r2SCAN+rVV10 gives beta-SrCN<sub>2</sub> (R-3m) a lattice constant a of 3.947 Å and a lattice constant c of 15.091 Å. Measurements on it find a = 3.973, c = 15.028 Å (293 K, diffraction).
BEEF-vdW gives Na<sub>2</sub>In<sub>2</sub>SiS<sub>6</sub> (Cc) a lattice constant a of 12.230 Å, a lattice constant b of 7.920 Å, a lattice constant c of 12.510 Å and a cell angle β of 108.25 degrees.